How well do first-principles methods describe Ce3AlN (Pm-3m)?

Lattice constant a: calculated: PBEsol 4.789 Å | lab: 5.008 Å (cubic, nitrogen-deficient); 5.011 Å (X-ray powder diffraction)